DFT results

## Au3Fe3O8 in No. 155, -2% equibiaxial strain in (0001)
DFT (PBEsol) results
net magnetization: 0.6 μB per atom

## HgZnO2 in Cmmm, +1.2% uniaxial strain along [100]
DFT (PBE) results
V/N: 16 Å^3/atom

## cubic Ti2MgO4, -2.4% equibiaxial strain in (001)
PET-OMat-S (machine-learned potential) results
strain energy: 8.039 meV per atom
average in-plane stress (tensile positive): -4.861 GPa

## Cd2SSe, freestanding sheet
DFT (PBE) results
remark: doubtful
conduction band minimum below the vacuum level: 4.5 eV

## Sn2Mn in No. 140
DFT (PBE) results
V/N: 20 Å^3/atom
lab value: volume = 19.94 Å³/atom (157 K, diffraction)

## AlZr6SiC4 in No. 187
DFT (PBE) results
density of states within about 0.4 eV of the Fermi energy: 0.297 states/eV per atom

## Cu2TiZr in No. 38, +1.6% equibiaxial strain in (100)
DFT (PBEsol) results
maximum first-shell bond length around zirconium: 3.169 Å
strain along the (100) plane normal: -1.664 %

## TiZrSi2 in No. 31
DFT (PBEsol) results
density of states within about 0.2 eV of the Fermi energy: 0.310 states/eV per atom

## Ru9Nb2Ta in No. 65, +0.8% equibiaxial strain in (100)
DFT (r2SCAN) results
density of states within about 0.4 eV of the Fermi energy: 1.099 states/eV per atom
strain energy: 2.961 meV per atom
average in-plane stress (tensile positive): 4.330 GPa

## rutile SnO2 in No. 136
DFT (PBEsol) results
V/N: 13 Å^3/atom
lab value: volume = 11.91 Å³/atom (diffraction)

## AlSbP2Br2 in No. 10, pressure: 2 GPa
PBE+D3(BJ) results
density of states within about 0.2 eV of the Fermi energy: 0.224 states/eV per atom

## Ti2SrBaO6 in No. 6, +2.4% equibiaxial strain in (100)
rVV10 results
electron effective mass m*: 0.63 m_0

## Hf2In2O7 in No. 227, pressure: 6 GPa
DFT (r2SCAN) results
computed band-gap energy: 0.9 eV

## Ta2GeSi3 in No. 38
DFT (PBE) results
density of states within about 0.2 eV of the Fermi energy: 0.283 states/eV per atom

## NbTaO5 in No. 12, pressure: 4 GPa
DFT (r2SCAN) results
maximum first-shell bond length around oxygen: 2.161 Å
ΔV/V: -1.719 %

## Ge2As2Te5 in No. 164, uniaxially strained by -0.5% along [11-20]
rev-vdW-DF2 results
average transverse strain: 0.155 %

## Li5SbO in F-43m
DFT (r2SCAN) results
computed direct gap Eg,dir: 1.367 eV

## HfZrBa2O6 in No. 225
LAK results
remark: doubtful: it includes the strain energy of another functional's geometry
heat of formation: -3.7 eV per atom

## BiHgLi2 in No. 216
DFT (r2SCAN) results
density of states within about 0.2 eV of the Fermi energy: 0.578 states/eV per atom
mean Fermi velocity ⟨vF⟩: 5.074 10⁵ m/s

## marcasite-type RuAs2 in No. 58, ε_biax = +2.4% in the (001) plane, all other strains zero
DFT (PBEsol) results
remark: doubtful: the k-points may have missed a band edge, or a crossing of bands
computed band-gap energy: 0.5 eV
lab value: unstrained RuAs2 (Pnnm): band gap = 0.8 eV (powder, 300 K, optical reflectance)

## Ga4PAs2Sb in No. 25
DFT (LDA) results
remark: doubtful: the gap is so narrow that the bands may be inverted
electron effective mass m*: 0.03 m_0

## Ru3Ir2NiCu2 in C222
SCAN results
density of states within about 0.2 eV of the Fermi energy: 1.142 states/eV per atom

## MoWO6 in No. 103, ε_biax = +1% in the (001) plane, all other strains zero
DFT (LDA) results
remark: doubtful: the result may have an error that comes from the set-up or the analysis
electron effective mass m*: 0.22 m_0

## Ni6PtFe in No. 63, ε_biax = +1.5% in the (010) plane, all other strains zero
DFT (PBE) results
net magnetization: 0.9 μB per atom

## AlGaIn2SbAs3 in No. 8, uniaxially strained by -1.5% along [100]
DFT (LDA) results
V/N: 26 Å^3/atom

## GaAlAg2Se4 in No. 121
SevenNet-l3i5 (machine-learned potential) results
V/N: 26 Å^3/atom

## Zn2SeTe in No. 156
HSE06@PBE results
computed band-gap energy: 1.2 eV
lab value: ZnSe0.5Te0.5 (alloy, F-43m): band gap = 2.3 eV

## AlScO3 in No. 155
DFT (LDA) results
remark: doubtful: it includes the strain energy of another functional's geometry
heat of formation: -3.6 eV per atom

## CsMn2P2 in I4/mmm
PET-OMat-S (machine-learned potential) results
heat of formation: -0.5 eV per atom

## TaLaBa2O6 in No. 148, +1.5% equibiaxial strain in (0001)
DFT (PBE) results
remark: doubtful
harmonic mean of the directional hole effective masses: 2.421 m_0

## NbTa4P5 in No. 187
PET-MAD-S 1.6 (machine-learned potential) results
isotropic shear modulus μ (Hill approximation): 111.5 GPa
polycrystalline Young's modulus (Hill): 273.1 GPa
elastic modulus C11: 249.8 GPa
elastic modulus C12: 83.38 GPa
elastic modulus C13: 124.2 GPa
elastic modulus C33: 367.2 GPa

## Ge3Si5C4 in Pm, +1.2% biaxial strain in the (100) plane
DFT (r2SCAN) results
maximum first-shell bond length around silicon: 2.481 Å
strain along the (100) plane normal: -1.013 %